Computed values

scandium trichloride (space group #148) by vdW-DF3-opt2 => calculated band gap 3.54 eV
ferroelectric lithium metatantalate (space group #161), structure from r2SCAN relaxation by CAM-B3LYP => calculated band gap 8.57 eV; vs experiment: band gap 4.53 eV (powder, diffuse reflectance)
chalcopyrite TlCuSe2 by HSEsol => calculated band gap 0.00 eV
dipotassium tetracyanozincate (space group #227) by DFT (r2SCAN) => calculated band gap 6.56 eV
Ba3MgTa2O9 (space group P-3m1), on the r2SCAN structure by DD-RSH-CAM with spin-orbit coupling => calculated band gap 6.04 eV
NbBr5 (space group P-1) by rVV10 => calculated band gap 1.37 eV; vs experiment: NbBr5 (phase not stated): band gap 2.0 eV
tetragonal lutetium lithium fluoride by DFT-LDA => calculated band gap 7.28 eV; vs experiment: band gap 11.0 eV (scheelite)
CsInCl3 (space group I4/m), on the r2SCAN+rVV10 structure by DD-RSH-CAM with spin-orbit coupling => calculated band gap 3.61 eV; vs experiment: optical gap 2.9 eV (charge-ordered distorted double perovskite, 300 K, optical absorbance in diamond anvil cell)
BaCuSF (space group P4/nmm), on the r2SCAN structure by PBE0 => calculated band gap 3.47 eV; vs experiment: band gap 3.2 eV (P4/nmm, 298 K, bulk, undoped)
Cs2In2(Te4O10)(TeO3)2 (space group #2), structure from r2SCAN relaxation by QSGW => calculated band gap 6.34 eV
Ag2In2GeSe6 (space group Cc) by rVV10 => calculated band gap 0.15 eV; vs experiment: band gap 1.62 eV (100 K, optical absorption edge)
stibnite Sb2S3 (space group Pnma), on the r2SCAN+rVV10 structure by an optimally tuned hybrid with spin-orbit coupling => calculated band gap 1.78 eV; vs experiment: band gap 1.62 eV